At the hybrid DFT (HSE06) level, FeRu3Al12 (No. 38) (-2.25% biaxial strain in the (001) plane, other dimensions held) shows a theoretical smallest direct gap of 1.176 eV.
According to GW (G0W0 from r2SCAN), a sheet of Sn4Se3Te (+2.25% biaxial strain in its plane) has a theoretical smallest direct gap of 2.318 eV.
At the DFT-PBEsol level, Li4NCl (No. 166) (+1.5% biaxial strain in the (10-10) plane) shows a theoretical smallest direct gap of 1.829 eV.
According to HSE12s, Au2ZnSiS2Te2 (No. 5) has a theoretical smallest direct gap of 2.287 eV and a median energy of the optical transitions of 4.926 eV.
At the HSE06@PBE level, GaAl5P4N2 (No. 8) shows a theoretical smallest direct gap of 1.090 eV.
According to HSEsol, C24H18N6 (No. 2) has a theoretical smallest direct gap of 0.499 eV.
According to r2SCAN+rVV10, C6H2F4 (No. 14) (at 8 GPa) has a theoretical smallest direct gap of 4.330 eV.
At the RS-DDH level, Nb3TeCl7 (No. 156) shows a theoretical smallest direct gap of 1.758 eV.
At the GW (G0W0 from r2SCAN) level, rhombohedral S (No. 148) shows a theoretical smallest direct gap of 4.244 eV.
According to DD-PBE0, SnGe5N8 (F-43m) has a theoretical smallest direct gap of 3.189 eV.
At the GLLB-SC level, ZrTi2Pt3Si3 (No. 156) shows a theoretical smallest direct gap of 2.089 eV.
At the HSE06+D3 level, LaClAt2 (No. 160) shows a theoretical smallest direct gap of 2.989 eV and a hole mass (harmonic mean over directions) of 0.544 m_e.
At the DFT (r2SCAN) level, Cu2B2S3Se (No. 7) (-1.5% uniaxial strain along [100]) shows a theoretical smallest direct gap of 1.731 eV.
At the DFT-PBEsol level, C4H10Cl2N6O4Zn (No. 14) (at 8 GPa) shows a theoretical smallest direct gap of 4.396 eV.
According to SCAN, Li2SiSe3 (Cmc21) has a theoretical smallest direct gap of 2.914 eV.
According to DFT (r2SCAN), CsKPb2As2 (No. 156) has a theoretical smallest direct gap of 0.788 eV.
In the lab, Al2SiO5 (andalusite, Pnnm) at ambient pressure shows a band gap of 9.2 eV (300 K, normal-incidence specular reflectance). According to GW (G0W0 from HSE06), Al2SiO5 (Pnnm) (at 16 GPa) has a theoretical smallest direct gap of 8.556 eV and a median energy of the optical transitions of 17.50 eV.
According to hybrid DFT (HSE06), Cd3ZnSSe3 (No. 156) (+0.75% uniaxial strain along [1-100]) has a theoretical smallest direct gap of 1.552 eV, an energy relative to the unstrained cell of 0.162 meV/atom and a uniaxial stress, positive in tension of 0.340 GPa.
According to hybrid DFT (HSE06), ZnCN2 (No. 166) (-1% uniaxial strain along [1-100]) has a theoretical smallest direct gap of 4.789 eV.
At the rVV10 level, C7H9NO2Se (No. 1) (+2.4% uniaxial strain along [001], other dimensions held) (remark: doubtful: the cell isn't fully relaxed) shows a theoretical smallest direct gap of 3.928 eV.
At the DFT-PBEsol level, Cs3K2AuSb2 (No. 166) (on the lattice of Cs3K2AuAs2) shows a theoretical smallest direct gap of 1.190 eV.
According to revM11, Ba3SrPd4Te4 (No. 5) (+0.75% biaxial strain in the (010) plane) has a theoretical smallest direct gap of 4.936 eV.
Experimentally, BiOI (P4/nmm) has a smallest direct gap of 1.94 eV (298 K, optical absorption). According to RS-DDH, tetragonal BiOI (P4/nmm) has a theoretical smallest direct gap of 2.486 eV.
At the HSE06+D3 level, AlGaS2Se (Cmc21) (-1.6% biaxial strain in the (010) plane) shows a theoretical smallest direct gap of 3.523 eV, a hole mass (harmonic mean over directions) of 1.395 m_e, an energy relative to the unstrained cell of 5.816 meV/atom and a mean in-plane stress, positive in tension of -2.768 GPa.
According to r2SCAN+D3(BJ), CBrN (No. 107) has a theoretical smallest direct gap of 5.517 eV.
At the r2SCAN0 level, MgPb3Se2Te2 (No. 35) shows a theoretical smallest direct gap of 1.812 eV and a median energy of the optical transitions of 3.940 eV.
According to hybrid DFT (HSE06), NaHSe (P21/m) has a theoretical smallest direct gap of 3.514 eV, a shear modulus (Hill average) of 7.21 GPa, a Young's modulus (Hill average) of 19.10 GPa, a Poisson's ratio (Hill average) of 0.324, a longitudinal speed of sound in a polycrystal of 3.090 km/s and a transverse speed of sound in a polycrystal of 1.578 km/s.
At the MS-B86bl level, InGa2Al4P7 (No. 44) shows a theoretical smallest direct gap of 1.732 eV.
In experiments on unstrained SiO2 (P42/mnm), the optical gap is 8.75 eV (single crystal, 290 K, optical absorption threshold). At the hybrid DFT (HSE06) level, moganite (SiO2) (C2/c) (-0.8% biaxial strain in the (010) plane) shows a theoretical smallest direct gap of 8.019 eV.
At the HSE06+D3(BJ) level, C8H6Cl4 (No. 2) shows a theoretical smallest direct gap of 4.330 eV.
According to DFT (r2SCAN), Na4In4As3P (No. 1) has a theoretical smallest direct gap of 0.780 eV.
As measured, CuCNS (rhombohedral beta-CuCNS, R3m) has a smallest direct gap of 3.84 eV (film, UV-vis absorption). At the hybrid DFT (HSE06) level, beta-CuCNS (No. 160) (-1.6% uniaxial strain along [11-20]) shows a theoretical smallest direct gap of 3.689 eV, a hole mass (harmonic mean over directions) of 0.689 m_e, an energy relative to the unstrained cell of 0.413 meV/atom and a uniaxial stress, positive in tension of -0.524 GPa.